With PBE+D3(BJ), we obtain for monoclinic InSe a volume of 25.9 Å³ per atom. With DFT-r2SCAN, we obtain for MgCdO2 in P4/mmm a volume of 11.6 Å³ per atom. With DFT-PBE, we obtain for YTaMo2W2 in Imm2 a volume of 18.6 Å³ per atom. Calculations on ZrSnS4 in C2/m with rev-vdW-DF2 yield a volume of 22.9 Å³ per atom. Calculations on TiTaGe2 in Amm2 with PET-OMat-S (machine-learned potential) (remark: doubtful) yield a volume of 16.7 Å³ per atom. Experimentally, LiMg2Ga (Fm-3m) has a volume of 17.72 Å³/atom (diffraction). With revTPSS, we obtain for LiMg2Ga in Fm-3m a volume of 18.0 Å³ per atom. With optB88-vdW, we obtain for SrZnOS in Cmcm a volume of 18.0 Å³ per atom. When CoCO3 (R-3c) is measured, the volume is 9.37 Å³/atom (diffraction). Calculations on calcite-type CoCO3 with DFT-r2SCAN (remark: not the ground state) yield a volume of 9.2 Å³ per atom. With WC, we obtain for RuCuAl4 in I422 a volume of 15.2 Å³ per atom. Calculations on PtPdGeSi in Pmc2_1 with DFT-PBE yield a volume of 16.0 Å³ per atom. Calculations on Y2Sc2InGaN6 in C2 with DFT-PBEsol yield a volume of 12.3 Å³ per atom. Calculations on Sn2GeSe6 in P-31m with SevenNet-0+D3(BJ) (machine-learned potential) yield a volume of 25.3 Å³ per atom.